Simulation summary

compound; symmetry; functional; calculated band gap [eV]; expt.
tetradymite (Bi2Te2S); -; B3LYP; 1.15; band gap = 0.22 eV (polycrystal, from the Seebeck coefficient against temperature)
orthorhombic Ti4CN3; Amm2; DFT-HSE06; 0.00; -